Computed values

Task: estimate the PBEsol result for monoclinic MnCo4Pd [#10].
Answer: V/N 11.6 Å³ per atom

Task: estimate the HISS+SOC result for TaTiRu6 [P4/mmm].
Answer: V/N 13.9 Å³ per atom

Task: estimate the PBEsol result for cubic Fe2NiSn [#216].
Answer: V/N 13.0 Å³ per atom

Task: estimate the PBEsol result for tetragonal Lu2PdAg [#123].
Answer: V/N 20.5 Å³ per atom

Task: estimate the PET-OMAD-S+D3(BJ) (machine-learned potential) result for tetragonal BaMgSbF [#129].
Answer: V/N 24.1 Å³ per atom

Task: estimate the PET-OMAD-S (machine-learned potential) result for LaPtPdAu [Pmmm].
Answer: V/N 19.1 Å³ per atom

Task: estimate the HSE06 result for MgZn2Te3 [P3m1].
Answer: V/N 30.6 Å³ per atom

Q: What does r2SCAN give for BaAsO3 [Fm-3m]?
A: The V/N is 13.1 Å³ per atom.

Task: estimate the BEEF-vdW result for A15 V3Ir (uniaxial strain ε = +1.5% along [001]).
Answer: V/N 13.8 Å³ per atom
As measured, unstrained V3Ir (Pm-3n) has a volume of 13.70 Å³/atom (diffraction).

Q: What does r²SCAN+D3(BJ) give for orthorhombic Li3RhO4 [#65] ((010) in-plane biaxial strain of +1%)?
A: The V/N is 8.7 Å³ per atom.

Q: What does PBEsol give for tetragonal CaPd2As4 [#139]?
A: The V/N is 22.3 Å³ per atom.

Task: estimate the HSE06 result for BaIrRhO6 [P312] (-1% uniaxial strain along [0001]).
Answer: V/N 14.7 Å³ per atom

Q: What does PBEsol give for cubic FeRhCoSi [#216] (uniaxial strain ε = -2% along [001])?
A: The V/N is 11.8 Å³ per atom.

Q: What does SOGGA give for trigonal Ba3Se2Te [#164]?
A: The V/N is 36.8 Å³ per atom.

Q: What does r²SCAN+D3(BJ) give for HfSn2GeO8 [Cmm2]?
A: The V/N is 11.4 Å³ per atom.

Q: What does PBEsol give for tetragonal TlBi [#123]?
A: The V/N is 30.0 Å³ per atom.